r2SCAN+U predicts that CaCoTi2O6 [#146] has a lowest optical vibration at Γ of 173 cm⁻¹. r2SCAN+rVV10 gives a (211)-oriented ZnGaAl2 surface [#123] a surface energy of 0.96 J/m². r²SCAN gives a (10-11)-oriented Y4Be4Al3Si surface [#187] a surface energy of 1.47 J/m². r²SCAN predicts that a (101)-oriented kesterite Ag2FeSnS4 surface (remark: may be polar) has a surface energy of 0.43 J/m². HSE predicts that Cs2Al7Sb5 [P-4m2] has a volume of 31.9 Å³ per atom. r²SCAN gives TaMo [#65] a formation energy of -0.20 eV per atom. In the lab, Li2WO4 (R-3) shows a refractive index of 1.658 (powder, at 589 nm, in the basal plane, grain immersion). r2SCANh, of the electrons alone, at long wavelengths predicts that Li2WO4 [C2/m] has a birefringence of 0.329 and a refractive index of 1.985. HSE06+D3 predicts that GaTeCl [#58] has a theoretical band gap of 3.03 eV. PET-MAD, anharmonic (SCPH), on a structure that the potential relaxed and DFT didn't gives Na3AsTe4 [I-43m] (temperature: 600) a lowest static frequency in the superlattice at 600 K by SCPH in a learned potential of 15 cm⁻¹, a static frequency of the softest mode that doubles the cell at 600 K by SCPH in a learned potential of 15 cm⁻¹, a static frequency of the lowest optical mode at Γ at 600 K by SCPH in a learned potential of 31 cm⁻¹, an anharmonicity σ, with zero-point motion, at 600 K by SCPH in a learned potential of 0.45, a volume at 600 K by SCPH in a learned potential of 32.27 Å³ per atom and a vibrational free energy at 600 K by SCPH in a learned potential of -245.5 meV per atom. HSEsol predicts that YTa2O5N [#7] has a formation energy of -2.98 eV per atom. GGA-PBEsol predicts that Mg2TiAlB8 [#191] has a phonon-limited resistivity at 300 K along the best direction of 6.12 μΩ cm, a ratio of the highest to the lowest resistivity by direction of 3.08, a phonon-limited resistivity at 77 K by Ziman's formula of 0.17 μΩ cm, a rise of the phonon-limited resistivity with temperature at 300 K of 0.609 % per K, a Drude lifetime of the electrons at 300 K of 27.3 fs and a plasma energy in PBEsol of 4.77 eV. r2SCAN+rVV10 predicts that BeSiSe3 [Cc] has a shear modulus of 33 GPa and a Young's modulus of 79 GPa. HSE gives MgZn5N4 [#5] a theoretical band gap of 1.23 eV. r²SCAN predicts that CuNb3O8 [#72] has a density of 5.77 g/cm³, an energy above competing phases of 34 meV/atom and a cohesive energy of 6.38 eV/atom. r2SCAN+U gives Mg2TaVO6 [#146] a formation energy of -3.00 eV per atom. As measured, LiO2 (Fm-3m) has a volume of 8.59 Å³/atom (diffraction). r²SCAN predicts that LiO2 (lithium superoxide) [#194] has a volume of 9.0 Å³ per atom. optB86b-vdW gives Cu3Se4 [#166] a density of 5.87 g/cm³, an energy above competing phases of 52 meV/atom and a states at Fermi level of 0.86 per eV per atom. r2SCAN+rVV10 gives the (031) surface of Cs4HgCdSn2 [Pmma] a surface energy of 0.38 J/m². r²SCAN predicts that a (201)-oriented Co3PtAl4 surface [#123] has a surface energy of 1.93 J/m². In experiments on CuCrO2 (R-3m), the thermal conductivity is 5.5 W/(m K) (polycrystal, 300 K). r2SCAN+U predicts that CuCrO2 (copper(I) chromite) [#194] (temperature: 300, grain: 100) (remark: without scattering by spins) has a lattice thermal conductivity in its best direction at 300 K by the Boltzmann equation in r2SCAN+U of 78.49 W/(m K), a mean lattice thermal conductivity with one isotope of each element at 300 K by the Boltzmann equation in r2SCAN+U of 70.80 W/(m K), a lattice thermal conductivity along a at 300 K by the Boltzmann equation in r2SCAN+U of 64.17 W/(m K), a lattice thermal conductivity along b at 300 K by the Boltzmann equation in r2SCAN+U of 64.17 W/(m K) and a lattice thermal conductivity along c at 300 K by the Boltzmann equation in r2SCAN+U of 78.49 W/(m K). the Boltzmann equation for a metal (on r2SCAN's electron-phonon coupling, with PBEsol's spin-orbit correction) gives WMoB4 [#59] (spin-orbit: if heavy) a phonon-limited resistivity at 300 K in r2SCAN, with any correction for spin-orbit coupling of 14.72 μΩ cm, a phonon-limited resistivity at 300 K along the best direction in r2SCAN, with any correction for spin-orbit coupling of 8.21 μΩ cm, a ratio of the highest to the lowest resistivity by direction in r2SCAN, with any correction for spin-orbit coupling of 3.11, a mean free path of electrons at 300 K in r2SCAN, with any correction for spin-orbit coupling of 24.1 nm, a Drude lifetime of the electrons at 300 K in r2SCAN, with any correction for spin-orbit coupling of 41.9 fs and a resistivity at 300 K of a square wire 8 nm wide in r2SCAN, with any correction for spin-orbit coupling of 22.4 μΩ cm. r²SCAN gives Mn4Fe [#198] a formation energy of 0.05 eV per atom. r2SCAN+rVV10 gives CsLaIn4I8 [#1] a volume of 40.4 Å³ per atom. DD-r2SCANH with spin-orbit coupling gives antifluorite Li2Te [Fm-3m] a theoretical band gap of 3.67 eV.